Simulation summary

r2SCAN gives Mn3CoSi4 (R3) (no spin) a volume of 11 Å³/atom.
r2SCAN+rVV10 gives AgIn5O8 (F-43m) a volume of 14 Å³/atom.
r2SCAN predicts that HfTaMn (I4mm) has a volume of 16 Å³/atom.
When CuAlS2 (I-42d) is measured, the volume is 18.57 Å³/atom (diffraction). HSE06 gives chalcopyrite CuAlS2 (I-42d) a volume of 19 Å³/atom.
Experiment gives CuAlO2 (R-3m) a volume of 10.04 Å³/atom (diffraction). r2SCAN predicts that copper aluminum oxide (CuAlO2) (No. 166) has a volume of 9 Å³/atom.
r2SCAN predicts that lithium copper tungsten oxide (LiCu3W4O16) (No. 1) has a volume of 11 Å³/atom.
r2SCAN+rVV10 predicts that thallium telluride (Tl2Te5) (No. 12) has a volume of 35 Å³/atom.
r2SCAN+rVV10 gives CaGeSe2 (P21/c) a volume of 25 Å³/atom.
In the lab, MgRh2O4 (Fd-3m) shows a volume of 11.08 Å³/atom (diffraction). r2SCAN gives spinel MgRh2O4 (No. 227) a volume of 11 Å³/atom.
r2SCANh gives Zn16Ti7GeO32 (C2/m) a volume of 11 Å³/atom.
r2SCAN gives Ga27As25N2 (No. 1) a volume of 22 Å³/atom.
r2SCAN predicts that Ru2AlGe (Fm-3m) has a volume of 13 Å³/atom.
r2SCAN gives intermetallic Y2Rh2Zn (No. 71) a volume of 20 Å³/atom.
r2SCAN predicts that Th4Ni2InGe4 (C2/m) has a volume of 22 Å³/atom.
Experimentally, AgVO3 (C2/c) has a volume of 14.08 Å³/atom (diffraction). r2SCAN gives β-AgVO3 (No. 8) a volume of 12 Å³/atom.
r2SCAN gives InSiS3 (P-31m) a volume of 23 Å³/atom.